Computed values

compound  symmetry  system  theory  remark  result  experiment
In3AlP4  R3m  +1.5% shear strain between [11-20] and [0001]  GGA-PBEsol  without LO-TO splitting  ω_max(Γ) 429 cm^-1  -
Ta2Nb2CN  P3m1  -2% biaxial strain in the (11-20) plane  AM05  -  D(E) averaged from about 0.2 eV below to about 0.2 eV above EF 0.358 states/eV per atom; strain energy 18.73 meV per atom; mean in-plane normal stress in the tension-positive convention -11.37 GPa  -
orthorhombic Zr2MgIn  Cmmm  -  GGA-PBEsol  -  mean atomic volume 21.2 A^3/atom  -
trigonal MgZn2P2  P-3m1  -  PET-OMat-S (machine-learned potential)  -  C44 25.20 GPa; Hill-averaged Poisson ratio 0.276; longitudinal wave velocity of the polycrystalline aggregate 5.336 km s⁻¹; vt (polycrystal) 2.967 km s⁻¹; Debye temperature derived from elastic moduli 377.9 K  -
orthorhombic AgCu  Pmma  -  EAM (force field)  -  mean atomic volume 14.9 A^3/atom  -
ZnVN2  R-3m  -  PET-OMAD-S (machine-learned potential)  -  incompressibility 243 GPa  -
BaZrO3  I4/mcm  +3% biaxial strain in the (001) plane  rVV10  -  strain energy 24.40 meV per atom; mean in-plane normal stress in the tension-positive convention 8.364 GPa  -
Ru4Cu3NiP4  P-43m  -  HSEsol  -  incompressibility 235 GPa  -
monoclinic KRbLi2ZrTe4  P2  -  r2SCAN meta-GGA  -  hole effective mass (harmonic mean over directions) 0.698 mₑ; ω_max(Γ) of the simulation cell 366.7 cm^-1; alloy formation enthalpy from the C222 parent compounds Rb2Li2ZrTe4 and K2Li2ZrTe4 0.352 meV per atom  -
tetragonal Co4PtAl5  P4/mmm  +2.25% shear strain between [110] and [001]  r2SCAN meta-GGA  -  average nearest-neighbor distance 2.448 Å; shortest Pt–neighbor distance in the first coordination shell 2.638 Å; maximum first-shell Pt–neighbour separation r_max 2.805 Å  -
MgZnO2  P-4m2  -  vdW-DF-C09  -  theoretical lowest direct bandgap 1.784 eV  MgZnO2 (alloy, P63mc): band gap = 4.5 eV (film)
Sr2Au3Ge  R-3m  -1.5% biaxial strain in the (0001) plane  GGA-PBEsol  without LO-TO splitting  ω_max(Γ) 168 cm^-1  -